1. CaIn2SnO6 [#146], at a pressure of 9 GPa: r²SCAN+SOC cell volume per atom 12.4 Å³/atom
2. Ba2La4SO7 [#160], (0001) in-plane biaxial strain of +3%: HSE06 hybrid DFT cell volume per atom 22.3 Å³/atom
3. AuGaTe2 [#122]: PBEsol+U cell volume per atom 29.5 Å³/atom
4. K2SnCl2I4 [#12]: DFT (PBEsol) cell volume per atom 36.1 Å³/atom
5. Co2RhAl3 [#123]: mBEEF cell volume per atom 11.8 Å³/atom
6. LiZn2AlSe4 [I-42m]: vdW-DF2 cell volume per atom 25.1 Å³/atom
7. AlInSSe2 [#9]: PET-OMAD-S (machine-learned potential) cell volume per atom 25.9 Å³/atom
8. KAlS2 [#5]: PET-MAD-S 1.6 (machine-learned potential) cell volume per atom 30.3 Å³/atom
9. CrNi5 [#65]: MACE-MPA-0 (machine-learned potential) cell volume per atom 11.1 Å³/atom
10. alpha-quartz GeO2, (0001) in-plane biaxial strain of +1.5%: r²SCAN+D3(BJ) cell volume per atom 13.6 Å³/atom; vs expt.: unstrained GeO2 (P3221): volume = 13.53 Å³/atom (diffraction)
11. Ba2P [#141]: r²SCAN+SOC cell volume per atom 48.9 Å³/atom
12. Ti4MoAl3 [#123]: BEEF-vdW cell volume per atom 16.1 Å³/atom
13. Sr4S3O [#12]: PET-MAD-S 1.6 (machine-learned potential) cell volume per atom 24.9 Å³/atom
14. ordered Si0.5Sn0.25Ge0.25 [#9]: HSEsol cell volume per atom 23.4 Å³/atom
15. HfZrSn2O8 [#71]: DFT (PBEsol) cell volume per atom 12.4 Å³/atom
16. SiO2 [#182], +2.4% uniaxial deformation along [0001]: Vashishta (force field) cell volume per atom 15.4 Å³/atom; vs expt.: unstrained SiO2 (P3221): volume = 12.58 Å³/atom (298 K, diffraction)
17. Al5P2AsN2 [#119]: HSE06 hybrid DFT cell volume per atom 16.0 Å³/atom
18. w-BN [P63mc], -1% biaxial strain in the (11-20) plane: r2SCAN meta-GGA cell volume per atom 5.8 Å³/atom; vs expt.: unstrained BN (F-43m): volume = 5.91 Å³/atom (diffraction)
19. Ba2GaSn [#38]: DFT (PBEsol) cell volume per atom 36.2 Å³/atom
20. Cd6S5Se [#12]: r²SCAN+SOC cell volume per atom 20.7 Å³/atom
21. K3Sc3Se2STe3 [#8]: r²SCAN+SOC cell volume per atom 28.6 Å³/atom
22. In3Al4P7 [#160], +3.6% uniaxial deformation along [1-100]: GFN1-xTB (tight binding) cell volume per atom 23.9 Å³/atom
23. Lu2Ti2O7 [#12], -3% uniaxial deformation along [001]: HSE06 hybrid DFT cell volume per atom 14.1 Å³/atom
24. CrMn2Ni [#123], +0.75% uniaxial deformation along [100]: r2SCAN meta-GGA (remark: doubtful) cell volume per atom 13.1 Å³/atom
25. hexagonal GaTe [#194], -2.4% uniaxial deformation along [1-100]: r²SCAN+D3(BJ) cell volume per atom 30.0 Å³/atom; vs expt.: unstrained GaTe (C2/m): volume = 29.94 Å³/atom (diffraction)
26. ZrNbRu2 [#225]: optB88-vdW cell volume per atom 16.8 Å³/atom
27. ordered Hf0.5Zr0.5Ge [#166]: PET-MAD-S 1.6 (machine-learned potential) cell volume per atom 20.0 Å³/atom
28. MnFeAl [P4/nmm]: r2SCAN meta-GGA (remark: doubtful: it relaxed to a cell whose proportions differ from the given one's by over 8%) cell volume per atom 12.4 Å³/atom
29. Sc5Co4Ni [P4/mmm]: DFT (PBEsol) cell volume per atom 14.6 Å³/atom
30. ordered NbSe0.75S1.25 [#8]: r²SCAN+D3(BJ) cell volume per atom 20.4 Å³/atom
31. CdCN2 [R-3m], -1.5% uniaxial strain along [11-20]: r²SCAN+rVV10 cell volume per atom 12.9 Å³/atom; vs expt.: unstrained CdCN2 (R-3m): volume = 13.10 Å³/atom (diffraction)
32. SrNi2As2 [#164]: PET-OMat-S (machine-learned potential) cell volume per atom 19.7 Å³/atom